{"formula": "hexagonal B2Re", "xc": "GGA-PBEsol", "lattice constant a [Å]": 2.895, "lattice constant c [Å]": 7.464, "density [g/cm³]": 12.74, "mean distance to the nearest neighbour [Å]": 1.955, "experiment": "a = 2.899 Å (hexagonal B2Re, synchrotron powder XRD), density 12.68 g/cm³ (hexagonal, theoretical density from lattice)"}
{"formula": "OZn", "case": "+2.4% biaxial strain in the (0001) plane", "xc": "GGA-PBEsol", "lattice constant a [Å]": 3.309, "lattice constant c [Å]": 5.080, "density [g/cm³]": 5.611, "mean distance to the nearest neighbour [Å]": 1.987, "shortest distance from Zn to its first shell of neighbours [Å]": 1.987, "longest distance from Zn to its first shell of neighbours [Å]": 1.993, "experiment": "unstrained OZn (hexagonal (6mm), P63mc): density 5.68 g/cm³ (single crystal); unstrained OZn (wurtzite, P63mc): a = 3.25, c = 5.213 Å (298 K)"}
{"formula": "C54 TiSi2", "sg": "Fddd", "case": "at 6 GPa", "xc": "GGA-PBEsol", "lattice constant a [Å]": 4.698, "lattice constant b [Å]": 8.060, "lattice constant c [Å]": 8.424, "density [g/cm³]": 4.332, "mean distance to the nearest neighbour [Å]": 2.497, "shortest distance from Ti to its first shell of neighbours [Å]": 2.510, "experiment": "TiSi2 (C54, Fddd) at ambient pressure: density 4.12 g/cm³ (calculated from lattice constants, X-ray); TiSi2 (Fddd): a = 4.8, b = 8.268, c = 8.552 Å (diffraction, on the paper's own axes)"}
{"formula": "AlB2-type HfB2", "sg": "P6/mmm", "case": "at 7.5 GPa", "xc": "GGA-PBEsol", "lattice constant a [Å]": 3.102, "lattice constant c [Å]": 3.409, "density [g/cm³]": 11.70, "mean distance to the nearest neighbour [Å]": 2.018, "shortest distance from Hf to its first shell of neighbours [Å]": 2.472, "longest distance from Hf to its first shell of neighbours [Å]": 2.472, "experiment": "HfB2 (hexagonal, P6/mmm) at ambient pressure: a = 3.141 Å, density 11.19 g/cm³ (theoretical density)"}
{"formula": "zinc blende CdS", "xc": "GGA-PBEsol", "lattice constant a [Å]": 5.833, "density [g/cm³]": 4.836, "mean distance to the nearest neighbour [Å]": 2.526, "shortest distance from Cd to its first shell of neighbours [Å]": 2.526, "longest distance from Cd to its first shell of neighbours [Å]": 2.526, "experiment": "a = 5.82 Å (zincblende, 300 K), density 4.82 g/cm³ (cubic)"}
{"formula": "face-centered cubic Ti", "xc": "GGA-PBEsol", "lattice constant a [Å]": 4.056, "density [g/cm³]": 4.763, "mean distance to the nearest neighbour [Å]": 2.868, "shortest distance from Ti to its first shell of neighbours [Å]": 2.868, "longest distance from Ti to its first shell of neighbours [Å]": 2.868, "experiment": "Ti (P63/mmc): density 4.5 g/cm³ (wire); Ti (fcc, Fm-3m): a = 4.02 Å (film, nanostructure, nanocrystalline, initial growth stage, ion-beam sputtered)"}
{"formula": "antifluorite Li2S", "sg": "Fm-3m", "xc": "GGA-PBEsol", "lattice constant a [Å]": 5.655, "density [g/cm³]": 1.687, "mean distance to the nearest neighbour [Å]": 2.449, "shortest distance from Li to its first shell of neighbours [Å]": 2.449, "longest distance from Li to its first shell of neighbours [Å]": 2.449, "experiment": "a = 5.719 Å (fluorite), density 1.63 g/cm³ (fluorite, X-ray)"}
{"formula": "MgGa2GeN4", "sg": "I-4", "xc": "GGA-PBEsol", "lattice constant a [Å]": 4.502, "lattice constant c [Å]": 9.095, "density [g/cm³]": 5.267, "mean distance to the nearest neighbour [Å]": 1.919}
{"formula": "C2SiTi", "sg": "P-4m2, No. 115", "case": "-2% biaxial strain in the (110) plane", "xc": "GGA-PBEsol", "lattice constant a [Å]": 3.188, "lattice constant c [Å]": 4.514, "density [g/cm³]": 3.623, "mean distance to the nearest neighbour [Å]": 1.928, "shortest distance from Si to its first shell of neighbours [Å]": 1.902, "longest distance from Si to its first shell of neighbours [Å]": 1.902}
{"formula": "B2 NiAl", "sg": "Pm-3m", "case": "at 7.5 GPa", "xc": "GGA-PBEsol", "lattice constant a [Å]": 2.824, "density [g/cm³]": 6.315, "mean distance to the nearest neighbour [Å]": 2.446, "shortest distance from Al to its first shell of neighbours [Å]": 2.446, "longest distance from Al to its first shell of neighbours [Å]": 2.446, "change in volume [%]": -3.963, "experiment": "NiAl (B2, Pm-3m) at ambient pressure: a = 2.881 Å; NiAl (Pm-3m) at ambient pressure: density 5.86 g/cm³"}
{"formula": "LaCu2", "sg": "P6/mmm", "xc": "GGA-PBEsol", "lattice constant a [Å]": 4.273, "lattice constant c [Å]": 3.750, "density [g/cm³]": 7.449, "mean distance to the nearest neighbour [Å]": 2.678, "experiment": "a = 4.345, c = 3.819 Å (diffraction)"}
{"formula": "zinc blende HgSe", "xc": "GGA-PBEsol", "lattice constant a [Å]": 6.146, "mean distance to the nearest neighbour [Å]": 2.661, "mean distance from Se to its 4 nearest neighbours [Å]": 2.661, "experiment": "a = 6.08 Å"}
{"formula": "Al2PSb", "sg": "P3m1", "case": "-4.5% biaxial strain in the (0001) plane", "xc": "GGA-PBEsol", "lattice constant a [Å]": 3.911, "lattice constant c [Å]": 6.940, "density [g/cm³]": 3.734, "mean distance to the nearest neighbour [Å]": 2.414, "shortest distance from Al to its first shell of neighbours [Å]": 2.365, "longest distance from Al to its first shell of neighbours [Å]": 2.646}
{"formula": "Mo2CSi", "sg": "P-6m2", "xc": "GGA-PBEsol", "lattice constant a [Å]": 2.954, "lattice constant c [Å]": 6.498, "density [g/cm³]": 7.842, "mean distance to the nearest neighbour [Å]": 2.280}
{"formula": "CHfN3Ti3", "sg": "P4mm, No. 99", "xc": "GGA-PBEsol", "lattice constant a [Å]": 3.053, "lattice constant c [Å]": 8.655, "density [g/cm³]": 7.744, "mean distance to the nearest neighbour [Å]": 2.094}
{"formula": "C2K2Pd", "sg": "P-3m1, No. 164", "xc": "GGA-PBEsol", "lattice constant a [Å]": 5.092, "lattice constant c [Å]": 5.225, "density [g/cm³]": 2.953, "mean distance to the nearest neighbour [Å]": 2.098, "experiment": "a = 5.109 Å (295 K, synchrotron powder diffraction)"}
{"formula": "half-Heusler HfNiSn", "sg": "F-43m, No. 216", "xc": "GGA-PBEsol", "lattice constant a [Å]": 6.034, "density [g/cm³]": 10.76, "mean distance to the nearest neighbour [Å]": 2.613, "shortest distance from Hf to its first shell of neighbours [Å]": 2.613, "longest distance from Hf to its first shell of neighbours [Å]": 2.613, "experiment": "a = 6.084 Å (diffraction), density 10.5 g/cm³ (AgAsMg type, powder, X-ray density)"}
{"formula": "C2HfSi", "sg": "P3m1, No. 156", "case": "-1.6% uniaxial strain along [1-100]", "xc": "GGA-PBEsol", "lattice constant a [Å]": 3.327, "lattice constant c [Å]": 5.357, "density [g/cm³]": 7.387, "mean distance to the nearest neighbour [Å]": 1.938, "shortest distance from Si to its first shell of neighbours [Å]": 1.851, "longest distance from Si to its first shell of neighbours [Å]": 2.004}
{"formula": "nickeline (AsNi)", "sg": "P6_3/mmc, No. 194", "xc": "GGA-PBEsol", "lattice constant a [Å]": 3.598, "lattice constant c [Å]": 4.947, "density [g/cm³]": 8.001, "mean distance to the nearest neighbour [Å]": 2.418, "experiment": "a = 3.619, c = 5.034 Å (AsNi type, 298 K), density 7.72 g/cm³ (hexagonal)"}
{"formula": "CNNaO", "sg": "R3m, No. 160", "case": "+2% biaxial strain in the (0001) plane", "xc": "r²SCAN", "lattice constant a [Å]": 3.632, "lattice constant c [Å]": 14.93, "density [g/cm³]": 1.898, "mean distance to the nearest neighbour [Å]": 1.509, "shortest distance from N to its first shell of neighbours [Å]": 1.187, "longest distance from N to its first shell of neighbours [Å]": 1.187, "experiment": "unstrained CNNaO (F5_1 type, R3m): density 1.937 g/cm³; unstrained CNNaO (R3m): a = 3.576, c = 15.1 Å"}
{"formula": "NiAs-type PtSn", "sg": "P6_3/mmc, No. 194", "xc": "GGA-PBEsol", "lattice constant a [Å]": 4.125, "lattice constant c [Å]": 5.441, "density [g/cm³]": 13.00, "mean distance to the nearest neighbour [Å]": 2.731, "experiment": "a = 4.108, c = 5.45 Å (diffraction), density 13.18 g/cm³ (niggliite, nickeline group)"}
{"formula": "half-Heusler NiSbSc", "xc": "GGA-PBEsol", "lattice constant a [Å]": 6.037, "density [g/cm³]": 6.806, "mean distance to the nearest neighbour [Å]": 2.614, "experiment": "a = 6.076 Å (half-Heusler, MgAgAs type, 300 K, powder X-ray diffraction)"}
{"formula": "AlB2N3", "sg": "I-4m2", "case": "-0.8% biaxial strain in the (001) plane", "xc": "GGA-PBEsol", "lattice constant a [Å]": 2.686, "lattice constant c [Å]": 11.97, "density [g/cm³]": 3.486, "mean distance to the nearest neighbour [Å]": 1.639, "shortest distance from B to its first shell of neighbours [Å]": 1.599, "longest distance from B to its first shell of neighbours [Å]": 1.610}
{"formula": "fluorite-type PtSn2", "sg": "Fm-3m, No. 225", "xc": "GGA-PBEsol", "lattice constant a [Å]": 6.457, "density [g/cm³]": 10.67, "mean distance to the nearest neighbour [Å]": 2.796, "experiment": "a = 6.43 Å (fluorite type (C1), 298 K)"}
{"formula": "half-Heusler BiNiSc", "sg": "F-43m, No. 216", "xc": "GGA-PBEsol", "lattice constant a [Å]": 6.167, "density [g/cm³]": 8.855, "mean distance to the nearest neighbour [Å]": 2.670, "mean distance from Sc to its 4 nearest neighbours [Å]": 2.670, "experiment": "a = 6.182 Å (powder XRD)"}
{"formula": "scheelite-type INaO4", "xc": "GGA-PBEsol", "lattice constant a [Å]": 5.353, "lattice constant c [Å]": 11.76, "density [g/cm³]": 4.215, "mean distance to the nearest neighbour [Å]": 1.917, "experiment": "a = 5.337, c = 11.947 Å (scheelite type, single crystal, X-ray diffraction), density 4.17 g/cm³"}
{"formula": "rock salt FK", "case": "at 6 GPa", "xc": "GGA-PBEsol", "lattice constant a [Å]": 5.077, "density [g/cm³]": 2.949, "mean distance to the nearest neighbour [Å]": 2.538, "shortest distance from F to its first shell of neighbours [Å]": 2.538, "longest distance from F to its first shell of neighbours [Å]": 2.538, "change in volume [%]": -12.10, "experiment": "FK (cubic, Fm-3m) at ambient pressure: density 2.48 g/cm³ (298 K); FK (rock salt, Fm-3m) at ambient pressure: a = 5.351 Å"}
{"formula": "alpha-Li2O", "case": "at 6 GPa", "xc": "GGA-PBEsol", "lattice constant a [Å]": 4.490, "density [g/cm³]": 2.192, "mean distance to the nearest neighbour [Å]": 1.944, "shortest distance from Li to its first shell of neighbours [Å]": 1.944, "longest distance from Li to its first shell of neighbours [Å]": 1.944, "change in volume [%]": -6.098, "experiment": "Li2O (antifluorite, Fm-3m) at ambient pressure: a = 4.619 Å; Li2O (fluorite, Fm-3m) at ambient pressure: density 2.01 g/cm³ (X-ray)"}
{"formula": "A15 Nb3Ga", "sg": "Pm-3n", "xc": "GGA-PBEsol", "lattice constant a [Å]": 5.122, "density [g/cm³]": 8.614, "mean distance to the nearest neighbour [Å]": 2.636, "experiment": "a = 5.171 Å (experimental column of Table I)"}
{"formula": "InAlPAs", "sg": "Pmm2", "xc": "GGA-PBEsol", "lattice constant a [Å]": 4.065, "lattice constant b [Å]": 4.092, "lattice constant c [Å]": 5.769, "density [g/cm³]": 4.286, "mean distance to the nearest neighbour [Å]": 2.450, "shortest distance from Al to its first shell of neighbours [Å]": 2.399}
{"formula": "AlAsBN", "sg": "R3m, No. 160", "case": "+1.6% biaxial strain in the (10-10) plane", "xc": "r²SCAN", "lattice constant a [Å]": 3.249, "lattice constant c [Å]": 16.51, "density [g/cm³]": 4.137, "mean distance to the nearest neighbour [Å]": 1.804, "shortest distance from As to its first shell of neighbours [Å]": 2.049, "longest distance from As to its first shell of neighbours [Å]": 2.065}
{"formula": "ordered Ga0.5Al0.5N", "sg": "R3m, No. 160", "case": "+0.8% biaxial strain in the (0001) plane", "xc": "GGA-PBEsol", "lattice constant a [Å]": 3.166, "lattice constant c [Å]": 15.33, "density [g/cm³]": 4.671, "mean distance to the nearest neighbour [Å]": 1.912, "shortest distance from Al to its first shell of neighbours [Å]": 1.891, "longest distance from Al to its first shell of neighbours [Å]": 1.920}